{"formula": "Cu3Co", "sg": "R-3m", "xc": "DFT-PBEsol", "calculated band-gap energy [eV]": 0.00}
{"formula": "ordered Mg0.2Cd0.8Se", "sg": "I-4m2", "xc": "sX-LDA", "calculated band-gap energy [eV]": 1.54}
{"formula": "ZnCu3", "sg": "P-6m2", "xc": "DFT-HSE06", "calculated band-gap energy [eV]": 0.00}
{"formula": "alpha-cadmium diphosphide", "xc": "DFT-HSE06", "calculated band-gap energy [eV]": 2.13, "experiment": "CdP2 (P43212): band gap 2.06 eV (single crystal, 300 K)"}
{"formula": "FeMnNb4Ta4", "sg": "Cmmm", "xc": "r²SCAN+SOC", "calculated band-gap energy [eV]": 0.00}
{"formula": "Rh2MgBaN2", "sg": "P4/mmm", "xc": "DFT-HSE06", "calculated band-gap energy [eV]": 0.00}
{"formula": "O3-type sodium cobalt oxide", "xc": "PBEsol+U", "calculated band-gap energy [eV]": 2.28}
{"formula": "K2RbCsI4", "sg": "P2/m", "xc": "DFT-HSE06", "calculated band-gap energy [eV]": 4.80}
{"formula": "GaInSc2N4", "sg": "P2/m", "case": "ε_biax = +2.4% in the (001) plane", "xc": "DFT-HSE06", "calculated band-gap energy [eV]": 2.54}
{"formula": "AlSc2N3", "sg": "P-3m1", "case": "ε_biax = -1% in the (0001) plane", "xc": "HSEsol", "calculated band-gap energy [eV]": 1.32}
{"formula": "NiCu", "sg": "Amm2", "case": "on the lattice of RhCu", "xc": "DFT-HSE06", "calculated band-gap energy [eV]": 0.00}
{"formula": "AlB2-type yttrium disilicide", "case": "shear strain of +2.4% between the [0001] and [1-100] directions", "xc": "DFT-r2SCAN", "calculated band-gap energy [eV]": 0.00, "experiment": "unstrained YSi2 (phase not stated): band gap 0 eV (metallic, no gap)"}
{"formula": "InNi4Zr", "sg": "F-43m", "xc": "HSE12+SOC", "calculated band-gap energy [eV]": 0.00}
{"formula": "hexagonal lanthanum(III) oxide", "case": "[1-100] axis strained by +2%, remaining dimensions unchanged", "xc": "DFT-HSE06", "calculated band-gap energy [eV]": 5.17, "experiment": "unstrained La2O3 (P-3m1): band gap 5.5 eV"}
{"formula": "Cd3GeI8", "sg": "R-3m", "xc": "TPSS", "calculated band-gap energy [eV]": 1.86}
{"formula": "AlSCl", "sg": "P3m1", "xc": "HSE06+D3", "calculated band-gap energy [eV]": 4.95}